Compound & Space group & Case & Method & Result & lab value \\
\hline
TiSnSe$_{4}$ & P2/m, monoclinic & biaxially strained by -1% in the (100) plane & r²SCAN+D3(BJ) & average volume per atom 24.1 Å^3/atom & - \\
Sb & P63/mmc & - & PBEsol & average volume per atom 28.7 Å^3/atom & volume 25.11 Å³/atom (diffraction) \\
GaAlNAs & P3m1, trigonal & +3% [1-100] uniaxial strain & rev-vdW-DF2 & D(E) averaged from about 0.2 eV below to about 0.2 eV above E$_{F}$ 0.131 states/eV per atom; uniaxial stress (+ tensile, − compressive) 2.027 GPa & - \\
ordered In$_{0.25}$Ga$_{0.75}$P & Amm2, orthorhombic & - & PBEsol & average volume per atom 21.4 Å^3/atom & - \\